Computed values

Compound, Space group, Case, Functional, Magnetic moment [μ_B/atom], observed
PtNi3, R-3m, "(11-20) surface, 3.9 Å film", PBEsol+SOC, 0.63, -
Cr2Ti2CN3, "R-3m, #166", "(11-20) surface plane, thickness t = 4.4 Å", r²SCAN, 0.40, -
plutonium trichloride, "P6_3/m, #176", -, GGA-PBEsol, 1.25, -
Rh2TbGe2, "I4/mmm, #139", -, GGA-PBEsol, 1.19, "saturation moment per atom = 1.76 μB (in a saturating field, 1.5 K, extraction magnetometry)"